Calculated properties

When Ti₂NbBi (P4/mmm) is calculated with HSE12s, the volume is 18.6 Å³/atom.
We ran DD-PBE0 on Ga₃AlPAs₃ (Amm2) and found that its theoretical smallest direct gap is 1.472 eV.
We ran r²SCAN on AgCu₃ (Cmmm) and found that its energy of formation is 0.12 eV/atom.
When MgLuScIn (F-43m) is calculated with HSE06, the lowest optical phonon at the zone centre (negative if imaginary) is 123.5 cm⁻¹.
We ran r²SCAN on Zn2SnSiAs4 (I-42m) (-1.6% biaxial strain in the (001) plane) (remark: without LO-TO splitting) and found that its top optical phonon is 419 cm-1.
We ran HSE06 on rhombohedral Al₄C₃ (R3̄m) (uniaxial strain ∥ [11̄00]: -4.5%) and found that its theoretical band gap is 1.51 eV. In experiments on unstrained Al4C3 (R-3m), the band gap is 2.3 eV (single crystal, optical absorption).
When Zn₂Ge₂P₂SbAs (P1) is calculated with LDA, the hole mass (harmonic mean over directions) is 0.073 m_e.
When Cd₃S₂Te (P3m1) is calculated with r²SCAN (remark: without LO-TO splitting), the top optical phonon is 288 cm-1.
We ran r²SCAN on Mg₂Cd₂Se₃S (P1) and found that its mean electronic relative permittivity is 5.312 and its long-wavelength refractive index (mean over directions) is 2.305.
We ran PET-OMat-S (machine-learned potential) on CrCu₃ (Pm3̄m) and found that its bulk modulus is 107 GPa.
When Cs6OS2 (P-3m1) is calculated with PBEsol, the volume is 34.8 Å³/atom.
When BaMgCu2P2 (P-3m1) (+1% biaxial strain in the (11-20) plane, other dimensions held) is calculated with BEEF-vdW, the density of states within about 0.2 eV of the Fermi level is 0.080 states/eV per atom, the energy relative to the unstrained cell is 1.784 meV/atom and the mean in-plane stress, positive in tension is 1.498 GPa.